Computed values

PtSTe (F4̄3m) by r2SCAN meta-GGA -> softest optical mode frequency at q = 0 (negative if unstable) 67.57 cm^-1
RuSi₂ (I4/mcm) by r2SCAN+rVV10 -> D(E) averaged from about 0.2 eV below to about 0.2 eV above E_F 0.399 states/eV per atom
Ag₃LiSe₄Ti (P4̄3m) by HSE06 hybrid DFT -> calculated band gap 2.2 eV
SnTe₃ (P4/mmm) by HSE06 hybrid DFT -> softest optical mode frequency at q = 0 (negative if unstable) 25.07 cm^-1
AuCuIn₂Te₄ (I4̄) by SevenNet-0 (machine-learned potential) -> compression modulus 41 GPa
LiH (lithium hydride) (Fm3̄m) by PET-OMAD-S (machine-learned potential) -> polycrystalline shear modulus in the Voigt-Reuss-Hill approximation 37.60 GPa, E_VRH 84.48 GPa, second-order elastic constant C11 87.06 GPa, second-order elastic constant C12 12.53 GPa, second-order elastic constant C44 37.84 GPa, ν (Hill average) 0.123; vs experiment: shear modulus = 35.6 GPa (powder, ultrasonic pulse-echo), Young's modulus = 77.6 GPa (polycrystal, 298 K, 7Li isotope, ultrasound), C11 = 66.33 GPa (single crystal, 298 K, natural Li isotopes, adiabatic), C12 = 14.93 GPa (B1, single crystal, 298 K), C44 = 47.2 GPa (0 K, adiabatic, 7Li isotope), Poisson's ratio = 0.106 (isotropic average of measured elastic constants)
C₃NbTiW (P3m1), fixed NbWSiC₃ cell by WC -> D(E) averaged from about 0.2 eV below to about 0.2 eV above E_F 0.445 states/eV per atom
Al₆RhTi (P4/mmm) by DFT (PBEsol) -> second-order elastic constant C33 195.9 GPa, second-order elastic constant C44 93.09 GPa, ν (Hill average) 0.253, polycrystalline P-wave velocity 7.219 km s⁻¹, aggregate shear-wave velocity V_S 4.153 km s⁻¹, Debye temperature (elastic) 558.5 K